B5PAsSb3 in R3m by DFT-HSE06 → theoretical electronic band gap 1.13 eV
iodine(I) fluoride in P21/c by DD-PBE0 → theoretical electronic band gap 2.61 eV
MnPd5P in P4/mmm, on the lattice of MnNi5P by DFT-r2SCAN → theoretical electronic band gap 0.00 eV
AgGaGeSeS3 in P1 by r²SCANh → theoretical electronic band gap 2.73 eV
Cu2Zn3O5 in R3m, constrained to the Cd2Zn3O5 lattice by HSEsol → theoretical electronic band gap 0.00 eV
BaCaAuAs in F-43m by WC → theoretical electronic band gap 0.40 eV
BaAg2GeS2Te2 in C2 by DFT-HSE06 → theoretical electronic band gap 1.26 eV
Ga7As4Sb3 in R3m, constrained to the Al7As4Sb3 lattice by GAM → theoretical electronic band gap 0.00 eV
BaMg3 in Pmmm by LDA+SOC → theoretical electronic band gap 0.00 eV
lanthanum diselenide in Immm, (010) in-plane biaxial strain of +2.25% by AM05 → theoretical electronic band gap 0.97 eV; vs experimental value: LaSe2 (P21/c): band gap 1.06 eV (film, optical transmission)
Ba2ScLiO4 in P4/mmm by r²SCAN0 → theoretical electronic band gap 4.10 eV
GaAlSSe2 in Cc, (001) in-plane biaxial strain of -3% by DFT-HSE06 → theoretical electronic band gap 3.26 eV
Ga2AlNSb2 in I-4m2 by DFT-HSE06 → theoretical electronic band gap 0.00 eV
ZnCd4S2Te3 in R3m by DFT-HSE06 → theoretical electronic band gap 0.95 eV
dihafnium silicide in I4/mcm, [110] axis strained uniaxially by +1% by DFT-r2SCAN → theoretical electronic band gap 0.00 eV
Na2La4Ta2S11O in P1, under 3 GPa by revPBE0 → theoretical electronic band gap 2.91 eV
Cd2HgSe3 in Cc, -0.75% biaxial strain in the (001) plane by HSEsol → theoretical electronic band gap 0.87 eV
BaIr2Co in R3m by PBEsol+DMFT → theoretical electronic band gap 0.00 eV
ordered Rb0.2Cs0.8F in C2/m by GW (G0W0 from PBE) → theoretical electronic band gap 8.24 eV
ordered Cd0.5Mg0.5O in P63/mmc by MS2 → theoretical electronic band gap 0.00 eV
Zr2Cu2GeSiSb2 in P-4m2 by DFT-HSE06 → theoretical electronic band gap 0.00 eV
ordered Ga0.2Al0.8As0.2Sb0.8 in R3m by DFT-HSE06 → theoretical electronic band gap 0.47 eV
Zr3PtCu2Al3 in P-62m by DFT-r2SCAN → theoretical electronic band gap 0.00 eV
HgAlSI in P3m1 by HSE06+D3 → theoretical electronic band gap 1.50 eV